Calculations on Rb2SrSnPbSe4 (Cm) with vdW-DF3-opt1 yield a formation energy per atom of -1.12 eV per atom.
Calculations on Ni$_6$SnSb (P-6m2, #187) with LDA yield a formation energy per atom of -0.22 eV per atom.
With HSE06, we obtain for ordered Zr$_{0.5}$Ti$_{0.5}$V$_5$ (C2/m, #12) (remark: doubtful: it includes the strain energy of another functional's geometry) a formation energy per atom of 0.12 eV per atom.
Calculations on BaMg$_4$Ga$_2$Si (P4/mmm, #123) with PBEsol yield a formation energy per atom of -0.28 eV per atom.
With HSE06, we obtain for ordered Ba$_{0.25}$Ca$_{0.75}$S (Cmmm, #65) a formation energy per atom of -2.24 eV per atom.
Calculations on ReNi$_5$ (Cmmm, #65) with AM05 (remark: doubtful: it includes the strain energy of another functional's geometry) yield a formation energy per atom of 0.00 eV per atom.
Calculations on BaMgPH (P6$_3$mc, #186) with r2SCAN yield a formation energy per atom of -0.95 eV per atom.
Calculations on TiReSi (P-62m, #189) with BEEF-vdW yield a formation energy per atom of -0.72 eV per atom.
Calculations on PtNi$_2$Si (I4/mcm, #140) with r2SCAN yield a formation energy per atom of -0.49 eV per atom.
With rVV10, we obtain for ordered Hf$_{0.5}$Zr$_{0.5}$Se$_{0.75}$S$_{0.5}$Te$_{0.75}$ (Pm, #6) a formation energy per atom of -1.20 eV per atom.
With PET-OMat-S+D3(BJ) (machine-learned potential), we obtain for LiInC (F-43m, #216) a formation energy per atom of 0.35 eV per atom.
Calculations on RbAlBr$_3$Cl$_3$ (P1, #1) with r²SCAN+D3(BJ)-ATM (remark: doubtful: it includes the strain energy of another functional's geometry) yield a formation energy per atom of -1.48 eV per atom.
With RPA@r²SCAN, we obtain for W$_2$RuNi (P4/mmm, #123) a formation energy per atom of 0.05 eV per atom.
Calculations on TiNb$_3$B$_4$ (Cm, #8) with r2SCAN yield a formation energy per atom of -0.88 eV per atom.
With r2SCAN, we obtain for LuSc$_2$InN (P4/mmm, #123) a formation energy per atom of -1.24 eV per atom.
Calculations on CaZnO$_2$ (Pnma, #62) with r²SCAN+D3(BJ) yield a formation energy per atom of -2.44 eV per atom.
With MS-PBEl, we obtain for Zr5Al (Cmmm) a formation energy per atom of -0.18 eV per atom.
With r2SCAN, we obtain for KCdSbBr$_3$Cl$_3$ (P1, #1) a formation energy per atom of -1.32 eV per atom.
Calculations on In4Bi (P-3m1) with r2SCAN yield a formation energy per atom of 0.06 eV per atom.
When ScRh3 (Pm-3m) is measured, the formation enthalpy is -206.8 kJ/mol (powder, direct synthesis calorimetry). With r²SCAN+SOC, we obtain for ScRh$_3$ (Pm-3m, #221) a formation energy per atom of -0.65 eV per atom.
Calculations on ordered LiZnP$_{0.5}$Sb$_{0.5}$ (R3m, #160) with HSE06 yield a formation energy per atom of -0.51 eV per atom.
Calculations on Sn$_4$Ge$_7$Si (P3m1, #156) with SOGGA yield a formation energy per atom of 0.09 eV per atom.
With rev-vdW-DF2, we obtain for WNi3 (Pm-3n) a formation energy per atom of -0.08 eV per atom.
Calculations on NaAg$_3$HfS$_4$ (P-43m, #215) with AM05 (remark: doubtful: it includes the strain energy of another functional's geometry) yield a formation energy per atom of -0.73 eV per atom.
Calculations on ordered Cd$_{0.25}$Zn$_{0.75}$Se$_{0.75}$Te$_{0.25}$ (P3m1, #156) with r2SCAN yield a formation energy per atom of -0.70 eV per atom.
Calculations on CdPdAu$_6$ (I4/mmm, #139) with TM yield a formation energy per atom of -0.12 eV per atom.
With r²SCAN+D3(BJ), we obtain for ordered Mg$_{0.5}$Zn$_{0.5}$Ga$_3$ (P4/mmm, #123) (remark: doubtful: it includes the strain energy of another functional's geometry) a formation energy per atom of 0.04 eV per atom.
With rev-vdW-DF2, we obtain for In$_2$AlSbAs$_2$ (Cm, #8) a formation energy per atom of -0.21 eV per atom.
With PBEsol, we obtain for Gd$_2$B (R-3m, #166) a formation energy per atom of 0.06 eV per atom.
With MACE-MPA-0 (machine-learned potential), we obtain for BaCd$_3$Te$_4$ (P4/mmm, #123) a formation energy per atom of -0.59 eV per atom.
With LDA, we obtain for CaInVF6 (P312) (remark: doubtful: it includes the strain energy of another functional's geometry) a formation energy per atom of -3.13 eV per atom.
With PET-OMat-S (machine-learned potential), we obtain for LaNiGe (P-6m2, #187) a formation energy per atom of -0.72 eV per atom.